Simulation summary

alpha-P3N5 (C2/c) / r²SCAN / volume: 12.3 Å³ per atom; vs measured: P3N5 (Imm2): volume 9.25 Å³/atom (diffraction)
Bi₂FO₃ (Pn-3m) / r2SCAN+rVV10 / formation energy: -1.37 eV per atom
Ti4Nb2GaAlH2 (Amm2), (011) surface / GGA-PBEsol / surface energy: 2.13 J/m²
F₆MgPd (Pn-3), gap: HSE06, wavelength: 193, period: 100, width: 30, height: 150 / Meep, on r2SCAN with the gap of HSE06 / wire-grid extinction ratio at 193 nm: 26.3 dB / wire-grid transmittance at 193 nm: 32 %